Simulation summary

Task: estimate the DFT (LDA) result for ordered Cd₀.₅Hg₀.₅Te (P4/mmm) (uniaxial strain ε = +0.75% along [001]).
Answer: average transverse strain -0.178 %

Q: What does AM05 give for ordered W₀.₇₅Mo₀.₂₅S₂ (P6̄m2)?
A: The calculated Eg is 0.8 eV.
Measurements on W0.75Mo0.25S2 (alloy, P63/mmc) find a band gap of 2.27 eV (1 layer, 300 K, scanning tunnelling spectroscopy).

Q: What does PBEsol+D3(BJ) give for ordered In₀.₇₅Ga₀.₂₅Se₀.₅S₀.₅ (P3m1)?
A: The average electron effective mass is 0.09 m_0.

Task: estimate the DFT (LDA) result for TiMoS3Se (P3m1) (remark: doubtful).
Answer: DOS near EF (about ±0.2 eV) 0.218 states/eV per atom

Task: estimate the WC result for Si4 Ti3 V1 (Pmmm).
Answer: calculated Eg 0.0 eV

Task: estimate the PBEsol+D3(BJ) result for w-InN (uniaxial strain ε = +3% along [0001]).
Answer: E(ε) − E(0) 7.378 meV/atom and axial stress under uniaxial loading (tensile positive) 5.590 GPa

Q: What does PBE+D3(BJ) give for Ga1 Te4 V1 (P2/m)?
A: The formation energy per atom is -0.2 eV/atom.

Q: What does DFT-r2SCAN give for ordered PbZr₀.₅Ti₀.₅O₃ (P4mm) (remark: doubtful: it includes the strain energy of another functional's geometry)?
A: The formation energy per atom is -2.7 eV/atom.

Task: estimate the DFT-PBEsol result for KSrIn3P4 (P-43m) (remark: without LO-TO splitting).
Answer: highest phonon wavenumber at q = 0 (without LO–TO splitting) 378 cm⁻¹

Task: estimate the DFT-PBE result for ordered Mg₀.₅Zn₀.₅O (P4/mmm) (uniaxially strained by -4.5% along [100], zero transverse strain).
Answer: E(ε) − E(0) 19.68 meV/atom and axial stress under uniaxial loading (tensile positive) -14.86 GPa

Q: What does HSEsol give for a sheet of CoBrCl (remark: doubtful: the run may have ended in a false, metastable or unconverged electronic or spin state)?
A: The electron affinity χ is 4.5 eV.

Task: estimate the SevenNet-l3i5 (machine-learned potential) result for Al2 La1 O6 Y1 (R32).
Answer: lowest Γ-point phonon frequency excluding acoustic modes (imaginary reported as negative) -86.20 cm⁻¹

Q: What does SevenNet-l3i5 (machine-learned potential) give for Co9 Mn1 Pt2 (P3̄m1) (remark: without LO-TO splitting)?
A: The highest phonon wavenumber at q = 0 (without LO–TO splitting) is 275 cm⁻¹.

Task: estimate the DFT-PBE result for AuHgPbP2 (Cm) (-2.4% uniaxial strain along [001]).
Answer: DOS near EF (about ±0.2 eV) 0.372 states/eV per atom

Task: estimate the vdW-DF-C09 result for CaF2-type NiSi₂.
Answer: formation energy per atom -0.4 eV/atom
Experimentally, it has a formation enthalpy of -86.5 kJ/mol, or -0.299 eV/atom (298 K).

Q: What does DFT-PBE give for antiperovskite La₃InN (Pm3̄m)?
A: The crystal density is 6.679 g/cm3, the average nearest-neighbor distance is 2.782 Å, the lattice constant a is 5.138 Å and the average distance from the La site to its 2 nearest neighbors is 2.569 Å.
In experiments on it, the density is 6.821 g/cm³ (cubic, calculated from X-ray lattice parameter) and a = 5.128 Å.

Q: What does DFT-PBEsol give for a sheet of Sb2S3?
A: The electron affinity χ is 5.2 eV.

Task: estimate the PBE+D3(BJ) result for WS2 (P63/mmc) (+1.2% biaxial strain in the (0001) plane).
Answer: mean atomic volume 18 Å^3/atom
When unstrained WS2 (P63/mmc) is measured, the volume is 17.68 Å³/atom (diffraction).

Task: estimate the rev-vdW-DF2 result for SnS (P63/mmc).
Answer: bulk elastic modulus 50 GPa
Experiment gives SnS (Pnma) a bulk modulus of 36.6 GPa (synchrotron powder XRD under pressure).

Q: What does DFT-PBE give for a 2D sheet of Al1 Cu1 I4 (remark: doubtful)?
A: The direction-averaged hole mass mh (harmonic mean) is 0.849 m_0.

Task: estimate the DFT (LDA) result for In1 Pd1 Rb1 (F4̄3m) (at 1.5 gigapascals).
Answer: DOS near EF (about ±0.2 eV) 0.499 states/eV per atom and Fermi-surface average of vF 4.580 10⁵ m/s

Task: estimate the B3LYP result for rock-salt MgS (Fm-3m) (+1% biaxial strain in the (001) plane).
Answer: calculated Eg 4.1 eV

Task: estimate the DFT-PBE result for cubic SrCl₂.
Answer: direction-averaged hole mass mh (harmonic mean) 1.114 m_0

Q: What does DFT-PBE give for Cu3 Nb1 S2 Se2 (Cmm2) ((001) biaxial strain, ε = -0.5%) (remark: doubtful)?
A: The average electron effective mass is 1.18 m_0.